Al3P2As (P3m1), at p = 2 GPa | PET-MAD-S 1.6 (machine-learned potential) | volume 20.8 Å³/atom
HfRu2TiN2 (Pm), cell parameters taken from HfZr2TiN2 | DFT-r2SCAN | DOS within ~0.2 eV of EF 0.253 states/eV per atom
Rb2Ag2ZrSe4 (C222) | PET-MAD-S 1.6 (machine-learned potential) | VRH shear modulus G 10.95 GPa | Young's modulus E in the Hill approximation 28.23 GPa | polycrystalline Poisson's ratio ν (Hill average) 0.288 | longitudinal sound velocity vl (polycrystalline) 2.762 km/s | polycrystalline shear wave velocity 1.506 km/s | Debye characteristic temperature from elastic data 160.4 K
Ga5NPAs3 (P1), P1 atomic arrangement with 40% mixed pairs | DFT-HSE06 | energy relative to the Cm ordering with 42% unlike pairs 2.678 meV atom⁻¹
Mg2AgCl5 (Cmcm) | PBE0-1/3 | computed lowest direct bandgap 6.188 eV
AgCu5 (P2/m) | MACE-MPA-0 (machine-learned potential) | heat of formation 0.07 eV/atom
SrCu2BiF8 (P-1) | SevenNet-l3i5 (machine-learned potential) | lowest Γ-point phonon frequency excluding acoustic modes (imaginary reported as negative) 48.72 cm-1
Ni3AgIn4 (Im-3m) | DFT (LDA) | computed band gap 0.00 eV
ZrNi2Sb (P6_3/mmc) | PET-OMat-S (machine-learned potential) | K0 145 GPa
YSc2Pd3 (P4/mmm) | PET-OMat-S (machine-learned potential) | K0 101 GPa
SrCaMoO5 (P1) | DFT-r2SCAN | heat of formation -2.81 eV/atom
In2BiTe (R-3m) | rMS-RPBEl | DOS within ~0.2 eV of EF 0.373 states/eV per atom | average vF 10.12 10⁵ m/s
HfTa2W8 (C2/m), +1.5% uniaxial strain along [001], other dimensions held | DFT-r2SCAN | DOS within ~0.4 eV of EF 0.509 states/eV per atom | energy relative to the unstrained structure 4.687 meV atom⁻¹ | uniaxial tensile stress (negative in compression) 5.994 GPa
Fe2Co5Ni (I4/mmm), -1% [001] uniaxial strain | DFT-PBEsol | computed band gap 0.00 eV
C26H16O2 (P21/c), at 0.5 GPa | HSE06+D3 | maximum first-shell H–neighbour separation r_max 1.084 angstrom | volume change -4.317 %
BeCu2PbS4 (I-42m) | SevenNet-0 (machine-learned potential) | K0 76 GPa
Rb4NaLiB2P4 (Cm) | evGW0@r²SCAN | computed lowest direct bandgap 3.273 eV | median energy of optical transitions 5.916 eV
magnesium metasilicate post-perovskite (Cmcm) | LC-ωPBE | computed band gap 13.17 eV [experiment: MgSiO3 (enstatite, Pbca): band gap 8.8 eV (300 K, normal-incidence specular reflectance)]
orthorhombic mercury monoxide, -0.8% [010] uniaxial strain | LDA (VWN) | computed band gap 1.04 eV [experiment: unstrained HgO (Pnma): band gap 2.19 eV (powder, photoconductivity)]
FeCo10Ni (Pmm2), at p = 5 GPa | DFT-r2SCAN | DOS within ~0.4 eV of EF 0.775 states/eV per atom | spin polarisation in the vicinity of the Fermi level -65.94 % | highest spin magnetic moment among all atomic sites 2.707 μB
orthorhombic silicon(IV) selenide, -3% (001) biaxial strain | DFT (LDA) (remark: doubtful: it relaxed to a cell whose proportions differ from the given one's by over 8%) | volume 24.3 Å³/atom [experiment: unstrained SiSe2 (Ibam): volume 28.28 Å³/atom (diffraction)]
WMo3S6Se2 (Imm2), at p = 2 GPa | r²SCAN+rVV10 | volume 18.0 Å³/atom
InAs4Al2N7 (R3m) | PET-OMAD-S (machine-learned potential) | volume 14.6 Å³/atom
MnIr5 (Cmmm) | DFT-PBEsol | density 20.58 g cm⁻³ | mean NN distance 2.664 angstrom | a 3.800 angstrom | b-axis length 11.37 angstrom | c-axis lattice parameter 3.797 angstrom | mean Ir-site bond distance (CN = 12) 2.686 angstrom